InAl2GaPAs3 (Pm), +0.5% biaxial strain in the (001) plane by DFT (PBE) -> electron effective mass 0.07 m₀
SnGe (P63mc) by WC -> GH 29.32 GPa, Young's modulus (Voigt–Reuss–Hill average) 74.18 GPa, energy difference ΔE with respect to the P3m1 phase -35.13 meV/atom, Poisson's ratio (Voigt–Reuss–Hill average) 0.265, hardness (Vickers, empirical estimate) 4.427 GPa, longitudinal sound speed in the polycrystalline material 4.104 km/s
W2Pt (Fm-3m), on the lattice of W2Ni by DFT-LDA -> density of states within about 0.2 eV of the Fermi energy 0.795 states/eV per atom, average Fermi velocity 6.139 10⁵ m/s
Mo3CrS4Se4 (No. 156), uniaxial strain ∥ [11-20]: -1.6% by rVV10 -> cell length a 3.255 Å, c-axis lattice parameter 25.49 Å, calculated density 5.623 g/cm3, average nearest-neighbour interatomic distance 2.457 Å, minimum first-shell coordination distance d_min of Mo 2.427 Å, maximum first-shell Mo–neighbour separation r_max 2.563 Å
BeCd3O4 (No. 8) by MACE-MPA-0 (machine-learned potential) -> wavenumber of the lowest-lying optical phonon at the Brillouin zone centre (negative if imaginary) -291.2 cm^-1
Ge5Si7 (No. 156) by DFT (PBE) -> electron effective mass 0.31 m₀
ordered Hf1.5Zr0.5N (No. 38) by DFT-LDA -> density of states within about 0.4 eV of the Fermi energy 0.455 states/eV per atom
ordered Nb0.5Ta0.5W (No. 123) by SevenNet-0 (machine-learned potential) -> C44 46.35 GPa, Poisson's ratio (Voigt–Reuss–Hill average) 0.416, longitudinal sound speed in the polycrystalline material 4.466 km/s, shear sound speed (polycrystalline) 1.689 km/s, elastic Debye temperature θD 221.6 K
YTaO4 (I-4m2) by DFT (PBE) (remark: doubtful: it includes the strain energy of another functional's geometry) -> formation enthalpy -3.18 eV/atom [lab value: YTaO4 (M' monoclinic, P2/c): formation enthalpy -2067 kJ/mol (powder, 298 K, oxide melt solution calorimetry with literature oxide enthalpies)]
ordered Nb0.5Ta0.5 (No. 221) by PBE+SOC -> density of states within about 0.2 eV of the Fermi energy 1.533 states/eV per atom, average Fermi velocity 5.080 10⁵ m/s
ScCrFeCoO6 (No. 146), strained +0.75% in shear between [1-100] and [0001] by MACE-MPA-0 (machine-learned potential) -> E_strain 0.158 meV/atom, shearing stress (τ) 0.644 GPa
CaCuOSe (No. 47) by DFT (PBE) -> calculated density 4.329 g/cm3, average nearest-neighbour interatomic distance 2.309 Å, cell length a 3.951 Å, cell parameter along the b axis 4.022 Å, c-axis lattice parameter 4.793 Å, mean bond length between the Se site and its 2 nearest neighbours 2.397 Å
In2GaP3 (No. 44) by vdW-DF2 -> mean atomic volume 26.6 Å³ per atom
Co4B3 (No. 15) by PET-OMat-S (machine-learned potential) (remark: without LO-TO splitting) -> ω_max(Γ) 721 cm^-1
BaFe2HfO6 (P4/mmm) by CHGNet 0.3.0 (machine-learned potential) -> mean atomic volume 11.9 Å³ per atom
Ta2Nb2MoC5 (No. 166), +1% (0001) biaxial strain by DFT (PBE) -> cell length a 3.183 Å, c-axis lattice parameter 38.32 Å, calculated density 10.43 g/cm3, average nearest-neighbour interatomic distance 2.233 Å, minimum first-shell coordination distance d_min of Mo 2.213 Å, maximum first-shell Mo–neighbour separation r_max 2.213 Å
MnFePtNi (Pmmm), +2% biaxial strain in the (100) plane by DFT (PBEsol) (remark: not the ground state) -> mean atomic volume 12.3 Å³ per atom
antifluorite Be2C by DFT (PBEsol) -> cell length a 4.316 Å, calculated density 2.482 g/cm3, average nearest-neighbour interatomic distance 1.869 Å, minimum first-shell coordination distance d_min of Be 1.869 Å, maximum first-shell Be–neighbour separation r_max 1.869 Å [lab value: a = 4.342 Å (fluorite type), density 2.4 g/cm³]
Ba2SnTiO6 (No. 123), +3% (001) biaxial strain by PET-OMat-S (machine-learned potential) -> mean atomic volume 14.5 Å³ per atom
Ni3AgN (No. 221) by PET-OMat-S (machine-learned potential) -> formation enthalpy 0.00 eV/atom
W5Ge3 (No. 193), -0.5% (10-10) biaxial strain by DFT (PBEsol) -> mean atomic volume 15.0 Å³ per atom
MnCo (No. 166), uniaxial strain ∥ [11-20]: +2% by DFT (PBE) (remark: doubtful) -> magnetization M 0.42 μB/atom
Ba3ZrTi2O9 (No. 65) by PW91 (remark: doubtful) -> orientationally averaged effective hole mass (harmonic average) 1.317 m₀
wurtzite SiC, +2% (11-20) biaxial strain by DFT-LDA -> mean atomic volume 10.4 Å³ per atom [lab value: unstrained SiC (P63mc): volume 10.34 Å³/atom (diffraction)]
MgAl2CGe (No. 156), uniaxial strain ∥ [0001]: -2.4% by DFT-LDA -> mean atomic volume 14.8 Å³ per atom
TaMo3Se8 (No. 187), -1.6% (0001) biaxial strain by GFN1-xTB (tight binding) -> mean atomic volume 19.3 Å³ per atom
CoCu (No. 65), at p = 10 GPa by MACE-MPA-0 (machine-learned potential) -> mean atomic volume 11.0 Å³ per atom
InBSb2 (No. 156) by PET-OMat-S (machine-learned potential) -> wavenumber of the lowest-lying optical phonon at the Brillouin zone centre (negative if imaginary) 38.56 cm^-1
ordered Cd0.5Hg0.5S (No. 156), +1.5% (0001) biaxial strain by PET-OMAD-S (machine-learned potential) -> mean atomic volume 25.4 Å³ per atom
rock-salt HfN by DFT (PBE) -> GH 156.9 GPa, Young's modulus (Voigt–Reuss–Hill average) 394.7 GPa, Poisson's ratio (Voigt–Reuss–Hill average) 0.258, longitudinal sound speed in the polycrystalline material 5.922 km/s, shear sound speed (polycrystalline) 3.382 km/s, elastic Debye temperature θD 493.6 K [lab value: shear modulus 141 GPa (isotropic average), Young's modulus 420 GPa (ceramic, 298 K, stoichiometric, porosity unknown), Poisson's ratio 0.25 (cubic), Debye temperature 421 K (B1, calorimetric, computed per mole of metal atoms, not per mole of all atoms, low-temperature specific heat)]
face-centered cubic Re by DFT (PBE) -> K0 372 GPa [lab value: Re (phase not stated): bulk modulus 370.7 GPa (single crystal, 73 K, Reuss value from single-crystal elastic constants)]
TaTiCrC (No. 164) by PET-OMat-S (machine-learned potential) -> wavenumber of the lowest-lying optical phonon at the Brillouin zone centre (negative if imaginary) 42.92 cm^-1